Calculated properties

## gillespite I (BaFeSi4O10)
r2SCAN+U results
atomic volume: 14.4 A^3/atom
measured: volume = 14.19 Å³/atom (diffraction)

## WCl4 (C2/m)
vdW-DF3-opt2 results
atomic volume: 22.7 A^3/atom

## pyrite-type SiP2 (Pa-3)
MS2 results
atomic volume: 15.2 A^3/atom
measured: volume = 15.28 Å³/atom (diffraction)

## Cs3As (P63cm)
HSE06+D3 results
atomic volume: 43.2 A^3/atom
measured: volume = 46.77 Å³/atom (293 K, diffraction)